Ir2Co3 (I4/mmm, #139), (110) surface plane, 7.5 Å film | DFT (r2SCAN) (remark: doubtful) | surface energy: 2.71 J/m2
Hf3TiMo2C4N2 (C2, #5) | DFT (r2SCAN) | density: 10.52 g/cm³ | mean distance to the nearest neighbour: 2.167 Å | lattice constant a: 5.422 Å | lattice constant b: 9.634 Å | lattice constant c: 5.421 Å | β of the conventional cell: 108.4 °
Cs2ZnSi (Cmcm, #63) | HSE12s | calculated smallest direct gap: 0.940 eV | hole mass (harmonic mean over directions): 0.648 m_e
CdIrSn2 (Cmcm, #63) | SOGGA | volume: 20.3 Å³/atom
Ti2VGe6 (C222), (001) surface, 13.4 Å film | WC | work function: 3.98 eV
LaNi2Pt2Ga6 (Amm2) | DFT (r2SCAN) | density of states within about 0.4 eV of the Fermi level: 0.364 states/eV per atom
Rh2Zn (I4/mmm, #139), Mg_Zn, 1 in 9 | DFT-PBEsol | lattice constant a: 2.712 Å | lattice constant c: 11.02 Å | mean distance from the doped site to its 12 nearest neighbours: 2.691 Å | change in volume per atom: 0.794 %
TaNbC2 (P-1, #2), neutral V_C (site 3 of 5), 32-atom cell | hybrid DFT (HSE06) | density of states within about 0.4 eV of the Fermi level: 0.300 states/eV per atom
CaScHf2N4 (Imma), neutral Hf vacancy (site 2 of 2), 32-atom cell | r²SCAN+SOC | density of states within about 0.4 eV of the Fermi level: 0.095 states/eV per atom
IrCo3Te8 (C2/m), sheet, 2 layers | r²SCAN+rVV10 | work function: 5.05 eV
Cs2KI3 (P-3m1, #164), (11-20) surface plane, 7.9 Å film | HSE12s | calculated band gap: 4.16 eV
FeNiSnO4 (Imma, #74), neutral Ni_Sn, 28-atom cell | hybrid DFT (HSE06) (remark: doubtful: the run may have ended in a false, metastable or unconverged electronic or spin state) | net spin moment of the cell: 12 μB
Ta4Ru3Al (P4/mmm, #123), (110) surface plane, 10.6 Å film | r²SCAN+D3(BJ)-ATM | calculated band gap: 0.00 eV
PdPb2 (I4/mcm), (100) surface, 17.2 Å film | DFT (r2SCAN) | density of states within about 0.2 eV of the Fermi level: 0.504 states/eV per atom
Sc2HfSiO7 (Cm, #8) | DFT-PBEsol | static dielectric constant: 11.7
RuCo4Al5 (P4/mmm, #123), (101) surface plane, 11.2 Å film | r²SCAN+rVV10 | density of states within about 0.2 eV of the Fermi level: 0.345 states/eV per atom | spin polarisation near the Fermi level: 12.62 % | largest spin moment on one atom: 1.905 μB
Cu2Si (P-62m, #189) | DFT (r2SCAN) | volume: 12.0 Å³/atom
Cd6Zn2S2AsSe5 (P3m1, #156), far pair | PBEsol0 (remark: doubtful: the moment doesn't fit the electron count, so bands are partly filled on this k-mesh) | calculated widest gap near the Fermi level: 0.657 eV | calculated gap between filled and empty levels: 0.000 eV | net spin moment of the cell: 1 μB | largest spin moment on one atom: 0.291 μB
Ca2Pd3Sb (P63/mmc), Sn substituting for Sb, 1 in 6 | DFT (r2SCAN) | density of states within about 0.4 eV of the Fermi level: 0.470 states/eV per atom
InGaAl4SbAs5 (Cm, #8) | r²SCAN+D3(BJ) (remark: doubtful: it includes the strain energy of another functional's geometry) | energy of mixing from InGaAl4Sb6 and InGaAl4As6 in the Cm structure: 29.39 meV/atom
CaPtSiGe2 (I4mm) | r²SCAN+SOC | density of states within about 0.2 eV of the Fermi level: 0.294 states/eV per atom
WRu2Al (P4/mmm, #123), (110) surface plane, 6.3 Å film | DFT (r2SCAN) | density of states within about 0.2 eV of the Fermi level: 0.872 states/eV per atom
Ag2CdGeSeTe3 (Cm, #8), (010) surface plane, 13.3 Å film | hybrid DFT (HSE06) | electron affinity: 4.47 eV
Ti6N5 (C2/m, #12) | DFT-PBEsol (remark: without LO-TO splitting) | highest zone-center phonon frequency: 670 cm-1
SiSn (I-4m2), Ge substituting for Sn (next to 4 Sn), 10% Ge | hybrid DFT (HSE06) | density of states within about 0.4 eV of the Fermi level: 0.021 states/eV per atom
Zr2Nb2CN (P4mm), W substituting for Nb (next to 4 C and 1 N), 1 in 8 | vdW-DF3-opt2 | density of states within about 0.4 eV of the Fermi level: 0.721 states/eV per atom
CuSO4 (P-42c, #112), (101) surface plane, 7.9 Å film | DFT-PBEsol | surface energy: 0.10 J/m2
CoTe2 (C2/m, #12), (100) surface plane, 9.6 Å film | r²SCAN+rVV10 | surface energy: 0.69 J/m2
Be2HgZnSe4 (Cm, #8), (010) surface plane, 5.8 Å film | hybrid DFT (HSE06) | calculated smallest direct gap: 2.727 eV
Ag2HgI4 (I-4, #82), neutral V_Hg, 35-atom cell | r²SCAN+D3(BJ) | calculated widest gap near the Fermi level: 1.571 eV | calculated gap between filled and empty levels: 0.000 eV; vs lab value: Ag2HgI4 (I-4): band gap = 2.45 eV (nanostructure, diffuse reflectance)
Fe5Ni7 (C2/m, #12) | DFT (r2SCAN) (remark: without LO-TO splitting) | highest zone-center phonon frequency: 314 cm-1
Mg3Cd3Hg9P2Te13 (Cm, #8), close pair | hybrid DFT (HSE06) (remark: doubtful: it includes the strain energy of another functional's geometry) | interaction energy of the pair (negative for attraction): -0.109 eV